| compound | symmetry | system | functional | remark | result | experimental value |
|---|---|---|---|---|---|---|
| CuPSiZr | P4/nmm, no. 129 | neutral antisite P on the Si sublattice, 32-atom cell, chemical potentials of the pure elements | PET-OMAD-S (machine-learned potential) | - | formation energy -0.48 eV | - |
| LaN<sub>2</sub>OTa | Fmm2, no. 42 | Si-on-N substitution (6-fold site), 1 out of 16 | r2SCAN | - | computed largest E<sub>g</sub> near the Fermi energy 0.253 eV; computed HOMO-LUMO gap 0.000 eV | undoped LaN2OTa (monoclinic perovskite, C2/m): band gap 1.95 eV (powder, UV-vis diffuse reflectance) |
| As<sub>2</sub>CsNaPt | C2/c, no. 15 | - | PBEsol | - | computed largest E<sub>g</sub> near the Fermi energy 0.406 eV; computed HOMO-LUMO gap 0.406 eV | - |
| MnP-type PdGe | Pnma | - | r2SCAN | - | E<sub>form</sub> -0.42 eV/atom | - |
| B<sub>2</sub>Nb<sub>3</sub> | P4/mbm, no. 127 | Pb-on-Nb substitution (12-fold site), doped with 4.17% lead | r²SCAN+SOC | - | density of states N(E) averaged over approximately E<sub>F</sub> ± 0.4 eV 0.294 states/eV per atom | - |
| CuGe<sub>2</sub>PtSr | I-4m2, no. 119 | (100) surface plane, thickness t = 12.9 Å | r2SCAN | - | mean NN distance 2.594 Å; extent of the slab's atomic coordinates along the surface normal 11.35 Å; minimum interatomic distance 2.442 Å | - |
| La<sub>2</sub>Pt<sub>3</sub>Zn<sub>2</sub> | P2<sub>1</sub>/m, no. 11 | Ga-on-Zn substitution, 1 out of 8 | HSE06 | - | density of states N(E) averaged over approximately E<sub>F</sub> ± 0.4 eV 0.440 states/eV per atom | - |
| Fe<sub>3</sub>NiTa<sub>2</sub> | R-3m, no. 166 | Mo-on-Ta substitution, 1 out of 8 | SevenNet-0 (machine-learned potential) | - | ΔE<sub>sub</sub> 0.08 eV | - |
| montebrasite (AlHLiO<sub>5</sub>P) | - | neutral Al vacancy (site 2 of 2), supercell of 36 atoms | HSE06 | doubtful: differences from other cells or methods may come from unequal k-meshes, smearings or other settings | largest single-site spin moment (m<sub>max</sub>) 0.427 μ_B | - |
| trichromium dicarbide | Cmcm, no. 63 | Si-on-C substitution (6-fold site), 1 out of 12 | optB88-vdW | - | density of states N(E) averaged over approximately E<sub>F</sub> ± 0.4 eV 0.832 states/eV per atom | - |
| MnP-type rhodium monoarsenide | - | - | WC | - | computed E<sub>gap</sub> 0.00 eV | band gap 0 eV (B31, a metal, no gap) |
| As<sub>2</sub>Ca | P2<sub>1</sub>/m, no. 11 | - | SevenNet-0 (machine-learned potential) | doubtful: it relaxed to a cell whose proportions differ from the given one's by over 8% | E<sub>form</sub> -0.75 eV/atom | - |
| hexagonal mercury monoxide | - | - | mBJ | - | computed largest E<sub>g</sub> near the Fermi energy 2.011 eV; computed HOMO-LUMO gap 2.011 eV | HgO (Pnma): band gap 2.2 eV |
| Ti3Br5Cl | Cm | - | r²SCAN+D3(BJ) | - | volume 22.0 Å3/atom | - |
| AsC<sub>2</sub>Hf<sub>4</sub>Sb | P-6m2, no. 187 | Nb-on-Hf substitution (site 1 of 2), 1 out of 16 | HSE06 | - | ΔE<sub>sub</sub> 0.51 eV | - |
| PbZnSeTe | P3m1 | sheet, 2 layers | r²SCAN+D3(BJ) | - | electron effective mass 0.12 m0 | - |
| wolframite InTaO4 | P2/c | - | PBEsol | - | volume 12.1 Å3/atom | volume 11.98 Å³/atom (diffraction) |
| Ag3GaAl2 | Pmmn | (010) surface, 17.5 Å film | PBEsol | - | surface energy γ 1.09 J m⁻² | - |
| C<sub>2</sub>Hf<sub>3</sub>N | P-3m1, no. 164 | (10-10) surface plane, thickness t = 5.6 Å | HSE06 | doubtful: it includes the strain energy of another functional's geometry | surface energy γ 4.19 J m⁻² | - |
| cubic zirconium trialuminide | - | neutral antisite Zr on the Al sublattice, supercell of 32 atoms | PBEsol | - | density of states N(E) averaged over approximately E<sub>F</sub> ± 0.4 eV 0.424 states/eV per atom | - |
| In2GaAlSe6 | C2/c | (001) surface, 10.5 Å film | LDA | - | electron affinity 4.80 eV | - |
| S<sub>7</sub>SeTaW<sub>3</sub> | Pm, no. 6 | neutral Cu at an interstitial site, 24-atom cell, chemical potentials of the pure elements | r2SCAN | doubtful: it includes the strain energy of another functional's geometry | formation energy 0.02 eV | - |
| Pt3Cu5 | Cmmm | - | LDA | - | density of states N(E) averaged over approximately E<sub>F</sub> ± 0.4 eV 0.702 states/eV per atom | - |
| Hf2ZrTiN2 | Amm2 | (010) surface, 3.7 Å film | LDA | doubtful: it includes the strain energy of another functional's geometry | surface energy γ 2.67 J m⁻² | - |
| Ni<sub>7</sub>Pd<sub>5</sub> | C2/m, no. 12 | (100) surface plane, thickness t = 17.5 Å | PBEsol | - | total magnetic moment per atom 0.56 μB per atom | - |
| Ru5Ir | P-62m | (10-10) surface, 4.0 Å film | SCAN+rVV10 | doubtful | density of states N(E) averaged over approximately E<sub>F</sub> ± 0.2 eV 1.434 states/eV per atom | - |
| FIrS | P3m1, no. 156 | atomically thin sheet, thickness of 4 layers | EV93 | doubtful: the smearing may have much effect on the result | ionization potential 3.44 eV | - |
| CoCs<sub>2</sub>FSSe | P3m1, no. 156 | - | PBEsol | doubtful: a label or description may not fit the structure that was computed | electron effective mass 0.80 m0 | - |
| AgCaGa<sub>4</sub> | C2/m, no. 12 | - | HSE06 | - | computed E<sub>gap</sub> 0.00 eV | - |
| Mo3IrPt2 | P2/m | (100) surface, 9.7 Å film | r2SCAN | - | surface energy γ 2.54 J m⁻² | - |
| Ta2NbVN4 | P-6m2 | - | HISS | - | computed HOMO-LUMO gap 0.000 eV | - |
| AlN<sub>2</sub>Ti | R-3m, no. 166 | - | LDA | doubtful: it includes the strain energy of another functional's geometry | E<sub>form</sub> -1.78 eV/atom | - |